Computed values

Q: What does MACE-MPA-0 (machine-learned potential) give for orthorhombic La2LuAl3O9 [Cmmm]?
A: The volume per atom is 10.7 A^3/atom.

Task: estimate the DFT (PBE) result for tetragonal PtPd [I4_1/amd] (+3.6% shear strain between [001] and [110]).
Answer: density of states N(E) averaged over approximately E_F ± 0.2 eV 1.967 states/eV per atom, average electron speed at the Fermi level 2.643 10⁵ m/s, energy difference ΔE with respect to the unstrained lattice 4.249 meV atom⁻¹ and shearing stress (τ) 2.627 GPa

Task: estimate the PBE+D3(BJ) result for cubic bismuth monotelluride [F-43m].
Answer: volume per atom 45.2 A^3/atom
Experiment gives BiTe (P-3m1) a volume of 33.94 Å³/atom (diffraction).

Task: estimate the DFT (PBEsol) result for WZ indium arsenide (remark: without LO-TO splitting).
Answer: highest optical phonon frequency at Γ 210 cm⁻¹
When InAs (P63mc) is measured, the highest zone-centre phonon is 217.2 cm⁻¹ (nanostructure, 78 K, Raman scattering).

Task: estimate the r2SCAN meta-GGA result for a nanosheet of Mo2SSe3.
Answer: mean NN distance 2.468 Å, z_max − z_min of the atomic positions 3.364 Å, lattice parameter a 3.285 Å, cell parameter along the b axis 5.685 Å and ⟨d⟩ from the Mo site to its 6 NNs 2.501 Å

Task: estimate the DFT (PBE) result for cubic TlCrF3.
Answer: density of states N(E) averaged over approximately E_F ± 0.4 eV 0.217 states/eV per atom, spin polarisation near the Fermi level 97.54 % and highest spin moment of any atom 3.738 Bohr magnetons

Task: estimate the optB88-vdW result for CaCu5-type YCu5 [P6/mmm] (-1.5% biaxial strain in the (0001) plane, other dimensions held).
Answer: energy difference ΔE with respect to the unstrained lattice 5.764 meV atom⁻¹ and mean in-plane stress σ_∥ (positive = tensile) -4.363 GPa

Task: estimate the PET-OMat-S (machine-learned potential) result for Ge3Si13 [Pm] (-1.5% biaxial strain in the (001) plane).
Answer: energy difference ΔE with respect to the unstrained lattice 5.906 meV atom⁻¹ and mean in-plane stress σ_∥ (positive = tensile) -3.096 GPa

Task: estimate the DFT (PBEsol) result for SnSi3CGe3 [Cm] (remark: doubtful: it includes the strain energy of another functional's geometry).
Answer: ΔE_f 0.24 eV atom⁻¹

Task: estimate the MACE-MPA-0 (machine-learned potential) result for inverse perovskite La3InN (-3% biaxial strain in the (001) plane, other dimensions held).
Answer: lowest Γ-point phonon frequency excluding acoustic modes (imaginary reported as negative) 37.31 cm⁻¹

Task: estimate the GFN1-xTB (tight binding) result for rhombohedral Ti3AlO6 [R3].
Answer: volume per atom 9.5 A^3/atom

Q: What does PET-OMat-S (machine-learned potential) give for rutile PdF2 [P42/mnm]?
A: The volume per atom is 14.4 A^3/atom.
As measured, it has a volume of 13.64 Å³/atom (diffraction).

Task: estimate the DFT (PBEsol) result for AuGaAl [F-43m].
Answer: C44 40.20 GPa

Task: estimate the PBE+U result for cubic K2NaGdCl6 [Fm-3m].
Answer: ΔE_f -2.44 eV atom⁻¹

Q: What does MACE-MPA-0 (machine-learned potential) give for monoclinic Ti3PtSi4 [Pm]?
A: The bulk modulus K is 131 GPa.

Task: estimate the DFT-LDA result for TaWCrC [P-6m2].
Answer: calculated density 14.17 g cm⁻³, mean NN distance 2.256 Å, lattice parameter a 2.977 Å and length of lattice vector c 26.19 Å

Q: What does r2SCAN meta-GGA give for MgY2GeS6 [P-6m2] (at 4 GPa)?
A: The density of states N(E) averaged over approximately E_F ± 0.2 eV is 0.324 states/eV per atom.

Task: estimate the DFT (PBE) result for triclinic TaVNb2O10 [P1] (-4.5% biaxial strain in the (010) plane).
Answer: d_max from Nb to its first coordination shell 2.220 Å and out-of-plane strain normal to (010) 4.649 %

Task: estimate the DFT (PBE) result for monoclinic La2Co2GaB2 [C2/c].
Answer: net spin moment 0.00 μ_B/atom

Task: estimate the PET-MAD-S 1.6 (machine-learned potential) result for La3Si2F [P-4m2].
Answer: ΔE_f -1.28 eV atom⁻¹

Task: estimate the DFT-LDA result for trigonal Sn2S2SeTe [P3m1] (remark: doubtful: it includes the strain energy of another functional's geometry).
Answer: ΔE_f -0.31 eV atom⁻¹

Task: estimate the r2SCAN meta-GGA result for monoclinic Mo4SeS7 [Cm] (+2.25% biaxial strain in the (001) plane).
Answer: directional harmonic mean hole mass ⟨1/m_h*⟩⁻¹ 0.748 mₑ

Task: estimate the DFT-LDA result for monoclinic CoV2S2Se2 [Cm] (+0.5% biaxial strain in the (001) plane).
Answer: d_max from V to its first coordination shell 2.800 Å and out-of-plane strain normal to (001) -0.294 %

Q: What does DFT (PBEsol) give for rhombohedral Pb5SeTe4 [R-3m] (-1.5% uniaxial strain along [11-20]) (remark: doubtful)?
A: The directional harmonic mean hole mass ⟨1/m_h*⟩⁻¹ is 0.102 mₑ.

Q: What does DFT-LDA give for AgTe [F-43m] (on the lattice of AgSe)?
A: The density of states N(E) averaged over approximately E_F ± 0.2 eV is 0.588 states/eV per atom and the average electron speed at the Fermi level is 7.845 10⁵ m/s.

Task: estimate the PET-MAD-S 1.6 (machine-learned potential) result for hexagonal WAl5 [P6_322] (+1.6% uniaxial strain along [0001], other dimensions held).
Answer: energy difference ΔE with respect to the unstrained lattice 3.047 meV atom⁻¹ and longitudinal stress in uniaxial tension (+) or compression (−) 4.042 GPa

Task: estimate the DFT-LDA result for In2BiF [P4/nmm] (-2.4% biaxial strain in the (001) plane).
Answer: volume per atom 23.7 A^3/atom

Q: What does DFT (PBEsol) give for rhombohedral Li2TaNbO6 [R3] (+1.5% biaxial strain in the (11-20) plane)?
A: The calculated min. direct gap is 3.394 eV.

Q: What does BLYP give for HfVTi2O8 [P422]?
A: The highest spin moment of any atom is 1.030 Bohr magnetons.

Q: What does PET-OMAD-S (machine-learned potential) give for orthorhombic WMo3N2 [Imm2]?
A: The energy difference ΔE with respect to the Pmm2 ordered configuration is -8.266 meV atom⁻¹.

Task: estimate the revPBE result for monoclinic ZrSi5N8 [Pm].
Answer: calculated VBM–CBM gap 2.61 eV

Task: estimate the PW91 result for orthorhombic Hf2ZrTiO8 [Cmm2] (-3% uniaxial strain along [100]).
Answer: calculated VBM–CBM gap 2.54 eV